First-principles data

PBEsol run on Mg3Ir2RhSn3 [P-62m] (remark: without LO-TO splitting) finished: highest-frequency Γ mode without LO–TO splitting = 279 1/cm
optB86b-vdW run on TlSbS3 [Cmc21] finished: heat of formation = -0.27 eV/atom
SOGGA run on GaNaTe2 [I-42d] (remark: doubtful: it relaxed to a cell whose proportions differ from the given one's by over 8%) finished: heat of formation = -0.49 eV/atom
PBEsol run on lithium chloride (LiCl) [P63/mmc] finished: minimum optical phonon frequency ω_min at the Γ point (imaginary modes negative) = 120.8 1/cm, mean clamped-ion dielectric constant = 2.645, static refractive index n(0) averaged over directions = 1.626, linear birefringence (e-ray index minus o-ray index) = 0.060; vs measured: LiCl (Fm-3m): electronic permittivity 2.75 (optical), refractive index 1.662 (at 589.3 nm, immersion method)
HSE06 run on CoMnTiHf [P4mm] finished: density of states N(E) averaged over approximately EF ± 0.2 eV = 0.261 states/eV per atom, ⟨vF⟩ = 3.599 10⁵ m/s
PBEsol run on Ni2Pt2W [C2/m] finished: bulk elastic modulus = 286 GPa
r2SCAN run on ZnSeF [C2] finished: average volume per atom = 21.0 Å^3/atom
PET-OMAD-S+D3(BJ) (machine-learned potential) run on ordered InP0.8Sb0.2 [Cm], under uniaxial strain of +3% in the [100] direction, other dimensions fixed (remark: without LO-TO splitting) finished: highest-frequency Γ mode without LO–TO splitting = 321 1/cm
PBEsol+DMFT run on Co3RhPd [Cmmm] finished: largest screened d-shell local moment in the paramagnetic phase = 1.078 μ_B, highest instantaneous on-site magnetic moment of the d electrons = 1.727 μ_B, quasiparticle mass enhancement 1/Z = 2.626
HSE06 run on Hf2Zr8CuAu [I4/mmm] finished: density of states N(E) averaged over approximately EF ± 0.4 eV = 0.876 states/eV per atom, maximum phonon frequency at Γ (simulation cell) = 203.4 1/cm, alloy formation enthalpy from the P4/mmm parent compounds HfZr4Cu and HfZr4Au = 1.748 meV per atom
rev-vdW-DF2 run on MoSiGe [P3212] finished: average volume per atom = 14.6 Å^3/atom
PBEsol run on Zn2CdBeS4 [Amm2] finished: directional harmonic mean hole mass ⟨1/mh*⟩⁻¹ = 0.464 m_0, arithmetic mean of the Voigt and Reuss shear moduli = 30.54 GPa, VRH-averaged elastic modulus E = 80.59 GPa, ν_VRH = 0.319, longitudinal sound velocity vl (polycrystalline) = 5.290 km/s
r2SCAN run on Cd5SSeTe3 [R3m], +1.6% uniaxial strain along [0001] finished: total energy per atom referenced to zero strain = 1.439 meV per atom, σ (uniaxial, tension positive) = 0.911 GPa
RPA@r²SCAN run on CuPt4 [I4/mmm] finished: heat of formation = -0.06 eV/atom
r2SCAN run on Hg5PbS2Te4 [P3m1] finished: heat of formation = -0.17 eV/atom
vdW-DF-cx run on Al2RhRu2Ti [P2/m] finished: density of states N(E) averaged over approximately EF ± 0.4 eV = 0.459 states/eV per atom
SCAN+rVV10 run on Mg2BN2Cl [C2/c] finished: computed minimum direct energy gap = 4.486 eV
r2SCAN run on Sn2AuSb [R-3m], biaxial ε∥ = +3%, (0001) plane finished: minimum optical phonon frequency ω_min at the Γ point (imaginary modes negative) = 56.85 1/cm
r2SCAN run on TaLaBa2O6 [R-3], under uniaxial strain of +2.4% in the [1-100] direction, other dimensions fixed finished: minimum optical phonon frequency ω_min at the Γ point (imaginary modes negative) = 44.95 1/cm
r2SCAN run on ZnCdMg2Se2S2 [Cm] finished: effective mass of electrons = 0.20 m_0
WC run on Fe3InSn2 [P6/mmm] (remark: not the ground state) finished: total magnetic moment per atom = 0.97 μ_B/atom
LDA run on Al4PN2Sb [Pm] finished: heat of formation = -0.81 eV/atom
PBEsol run on BiYAg2Te4 [P2/m] finished: average volume per atom = 28.0 Å^3/atom
r2SCAN run on GaIn4PAs4 [R3m], biaxial ε∥ = +4.5%, (0001) plane finished: minimum optical phonon frequency ω_min at the Γ point (imaginary modes negative) = 35.55 1/cm
r2SCAN run on LiCuGa2Se2S2 [C2] finished: average volume per atom = 20.7 Å^3/atom
GW (G₀W₀@r²SCAN) run on HgCd2Mg2Te5 [R3m], biaxial ε∥ = -1.2%, (0001) plane finished: computed band gap = 1.46 eV
HSE12 run on SnWV6 [Pm-3], cell parameters taken from V6WGe finished: density of states N(E) averaged over approximately EF ± 0.2 eV = 0.439 states/eV per atom
SCAN run on Rh3CuAl4 [P4/mmm] finished: density of states N(E) averaged over approximately EF ± 0.2 eV = 0.214 states/eV per atom
r2SCAN run on ordered In0.25Ga0.75As [Pmm2] finished: computed minimum direct energy gap = 0.571 eV; vs measured: In0.25Ga0.75As (alloy, F-43m): band gap 1.18 eV (film, strained on GaAs, optical measurement)
PBEsol run on In7PAs6 [R3m] (remark: doubtful) finished: κph ∥ c at 300 K = 18.20 W/m·K
LDA run on Al2Mn5 [C2/m], P = 6 GPa finished: density of states N(E) averaged over approximately EF ± 0.2 eV = 0.917 states/eV per atom
HSE06 run on NbTaAs2O10 [Amm2] finished: elastic-constant Debye temperature TD = 391.2 K